First-principles data

CuKF₂ in I4̄2d by PBEsol+D3(BJ) (remark: doubtful: it relaxed to a cell whose proportions differ from the given one's by over 8%) -> volume 14.4 Å³/atom
KF₂ in R3̄m by r2SCAN -> volume 21.0 Å³/atom
δ-SnAu, uniaxially strained by +2% along [11̄00] by r2SCAN -> volume 23.1 Å³/atom [measured: unstrained SnAu (P63/mmc): volume 22.35 Å³/atom (diffraction)]
HgNaFrS₂ in I4̄m2 by PET-MAD-S 1.6+D3(BJ) (machine-learned potential) -> volume 28.8 Å³/atom
zinc blende cadmium selenide in F4̄3m by SevenNet-0 (machine-learned potential) -> volume 30.0 Å³/atom [measured: CdSe (P63mc): volume 28.05 Å³/atom (diffraction)]
TiVS3Se in Cm by r²SCAN+rVV10 -> volume 19.2 Å³/atom
Zn₃BeSTe₃ in R3m by r2SCAN -> volume 24.6 Å³/atom
AlAg₄Sc in F4̄3m by PBEsol -> volume 18.1 Å³/atom
ThSiSe in I4/mmm by HSE06 -> volume 23.3 Å³/atom
BaCuAlSi2 in I-4m2, +0.8% uniaxial strain along [001] by SevenNet-l3i5 (machine-learned potential) -> volume 20.3 Å³/atom
Sn₃Cd₅Se₈ in R3̄m, (0001) biaxial strain, ε = -3% by PET-OMat-S (machine-learned potential) -> volume 24.6 Å³/atom
Ti₅HfC₃N₃ in P4mm by PBEsol -> volume 10.0 Å³/atom
Al₄CdAs₄Se in R3m by PBEsol -> volume 23.7 Å³/atom
InSr₃O in Pm3̄m, (001) biaxial strain, ε = +2% by BEEF-vdW -> volume 29.5 Å³/atom
LaFeGe3 in I4mm by optB88-vdW -> volume 19.4 Å³/atom [measured: volume 19.01 Å³/atom (295 K, diffraction)]
beta-molybdenum monoboride, (100) biaxial strain, ε = +3.6% by HSEsol -> volume 10.5 Å³/atom [measured: unstrained MoB (I41/amd): volume 10.23 Å³/atom (diffraction)]